Computed values

AlSiS₃ (P3̄1m), evaluated at temperature T = 300 K
functional: r2SCAN+rVV10
median heat-carrier MFP: 59 nm
median phonon group velocity (heat-carrying modes): 4.5 km s⁻¹
median τ of heat-carrying phonons: 9.6 ps

potassium titanium fluoride (K₂TiF₆) (P3̄m1), valence-band holes
functional: r2SCAN+SOC
remark: The holes are so heavy that they may hop rather than move in bands, which the calculation assumes
600 K Seebeck coefficient when doped to 1e+18 carriers per cubic centimeter: 921 μV K⁻¹
600 K Seebeck coefficient when doped to 1e+19 carriers per cubic centimeter: 723 μV K⁻¹
600 K Seebeck coefficient when doped to 1e+20 carriers per cubic centimeter: 525 μV K⁻¹
600 K Seebeck coefficient when doped to 1e+21 carriers per cubic centimeter: 326 μV K⁻¹

CoPd2Te2 (Ibam)
functional: r²SCAN
Co-projected mean phonon frequency: 214 1/cm
Pd-projected mean phonon frequency: 103 1/cm
Te-projected mean phonon frequency: 131 1/cm

Ir₄SiP (P4/mmm)
functional: r²SCAN
superconducting gap parameter Δ: 0.037 meV
London magnetic penetration depth: 28 nm
superconducting coherence length: 3200 nm
Sommerfeld constant γ including the electron-phonon factor (1 + λ): 12 mJ/(K² mol of formula units)
N_↑(EF) + N_↓(EF): 0.61 per eV per atom
unscreened plasma energy ħω_pl: 8.5 eV

Ca₃Cu₂O₄Cl₂ (I4/mmm)
functional: r²SCAN
total magnetic moment per atom: 0.00 μB per atom

Y2O2(CN2) (P-3m1), at 600 K
functional: r²SCAN
intragranular κ_lat along the a axis (grain size 100 nm): 4.3 W/(m·K)
κL along b in a single 100 nm grain: 4.3 W/(m·K)
phonon thermal conductivity in the c direction inside one 100 nm grain: 2.9 W/(m·K)

KSn₄(PO₄)₃ (R3c)
functional: r²SCAN
K-projected mean phonon frequency: 140 1/cm
Sn-projected mean phonon frequency: 126 1/cm
P-projected mean phonon frequency: 635 1/cm
O-projected mean phonon frequency: 489 1/cm

monazite-(Nd) (NdPO₄)
functional: r²SCAN
volume per atom: 12.3 A^3/atom
lab value: volume 12.14 Å³/atom (diffraction)

Mg2AsN3 (Cmc21), electrons
functional: HSE06+SOC
maximum PF/τ at room temperature: 2.2 ×10¹⁰ W/(m K² s)
maximum PF/τ at 600 K: 6.1 ×10¹⁰ W/(m K² s)
maximum PF/τ at 900 K: 11 ×10¹⁰ W/(m K² s)

copper chromium oxide (CuCrO₂) (R3̄m)
functional: r2SCAN+U
total magnetic moment per atom: 0.00 μB per atom

In₄Se₃S (P6₃mc)
functional: r2SCAN and r2SCAN+rVV10
remark: signs depend on the cell's orientation
lattice-mediated part of the Pockels coefficient r13: -0.03 pm/V
lattice-mediated part of the Pockels coefficient r51: -0.07 pm/V
lattice-mediated part of the Pockels coefficient r33: -0.13 pm/V

AgCuGa2O4 (P-6m2)
functional: HSE06+SOC
σ/τ at zero doping and T = 900 K: 0.00044 ×10¹⁸ per Ω m s

half-Heusler TbPtSb
functional: r²SCAN
remark: signs depend on the cell's orientation
piezoelectric coefficient d14: 6.3 pC/N

beta-SnB₄O₇, electrons as charge carriers
functional: HSE06+SOC
maximum PF/τ at room temperature: 3.2 ×10¹⁰ W/(m K² s)
maximum PF/τ at 600 K: 9.3 ×10¹⁰ W/(m K² s)
maximum PF/τ at 900 K: 16 ×10¹⁰ W/(m K² s)

SrAu₂ intermetallic (Imma)
functional: r²SCAN
plasma energy ħω_p along a: 5.2 eV
ωp (E ∥ b): 3.9 eV
ωp (E ∥ c): 4.9 eV

barium tin telluride (BaSn₃Te₄) (Cmmm)
functional: r2SCAN+SOC
remark: The undoped crystal's own electrons and holes change the coefficient by 10 μV/K or more up to 10¹⁸ per cm³ at 600 K and up to 10¹⁹ at 900 K, and the second set's often at heavier doping and lower temperature too. Those values, of which some even have their sign reversed, hang on the gap, and on giving electrons and holes the same relaxation time. r2SCAN usually makes a gap too narrow. HSE06 gives these bands a gap of 0.41 eV
undoped electrical conductivity over relaxation time along the c axis at room temperature: 0.0057 ×10¹⁸ per Ω m s
undoped electrical conductivity over relaxation time along the c axis at 600 K: 0.18 ×10¹⁸ per Ω m s
undoped electrical conductivity over relaxation time along the c axis at 900 K: 0.91 ×10¹⁸ per Ω m s

SrMgF4 (Cmc21), electrons
functional: HSE06+SOC
600 K Seebeck coefficient when doped to 1e+18 carriers per cubic centimeter: -508 μV K⁻¹
600 K Seebeck coefficient when doped to 1e+19 carriers per cubic centimeter: -312 μV K⁻¹
600 K Seebeck coefficient when doped to 1e+20 carriers per cubic centimeter: -135 μV K⁻¹

FePtSbO₆ (P3̄1c)
functional: r2SCAN+U and HSE06
clamped-ion dielectric permittivity ε(∞): 5.74
ionic permittivity: 10.3
optical index n: 2.40
optical anisotropy Δn: 0.215
below-gap reflectance: 0.169
electronic dipole polarizability: 14.5 Å³ per formula unit

La₂Cu₂O₂SeS (P4mm)
functional: r²SCAN
closest La–O contact distance: 2.37 Å
closest Cu–S contact distance: 2.38 Å
closest Cu–Se contact distance: 2.53 Å

rubidium uranium oxide (Rb₂U₂O₇) (P2₁/c), valence-band holes
functional: HSE06+SOC
300 K Seebeck coefficient when doped to 1e+18 carriers per cubic centimeter: 657 μV K⁻¹
300 K Seebeck coefficient when doped to 1e+19 carriers per cubic centimeter: 459 μV K⁻¹
300 K Seebeck coefficient when doped to 1e+20 carriers per cubic centimeter: 265 μV K⁻¹
300 K Seebeck coefficient when doped to 1e+21 carriers per cubic centimeter: 96 μV K⁻¹

manganese thorium selenide (MnThSe₃) (Cmcm)
functional: r2SCAN and PBEsol+U
band center of the strongest IR absorption: 125 1/cm
integrated molar absorption coefficient of the strongest IR band: 496 km/mol
total IR intensity: 1657 km/mol
ωLO,max: 256 1/cm

yttrium scandium oxide (YScO₃) (P6₃cm)
functional: r²SCAN
hull distance: 24 meV atom⁻¹
E_coh per atom: 7.18 eV atom⁻¹
ρ: 4.52 g cm⁻³
lab value: YScO3 (perovskite, Pnma): density 4.931 g/cm³ (from unit-cell volume)

dysprosium beryllium chromium sulfide (Dy₃BeCrS₇) (P6₃)
functional: r2SCAN and HSE06
single-crystal elastic constant C11: 111 GPa
single-crystal elastic constant C12: 27.4 GPa
single-crystal elastic constant C13: 40.6 GPa
single-crystal elastic constant C33: 128 GPa
single-crystal elastic constant C44: 46.7 GPa

silver lead bromide (AgPb₂Br₅) (C2/c)
functional: r2SCAN+rVV10
root-mean-square displacement of silver atoms along a at 298 K: 0.226 Å
rms displacement of Ag along the b axis at 298 K: 0.195 Å
298 K rms displacement ⟨u_c²⟩^(1/2) of silver atoms: 0.177 Å
root-mean-square displacement of lead atoms along a at 298 K: 0.205 Å
rms displacement of Pb along the b axis at 298 K: 0.172 Å
298 K rms displacement ⟨u_c²⟩^(1/2) of lead atoms: 0.160 Å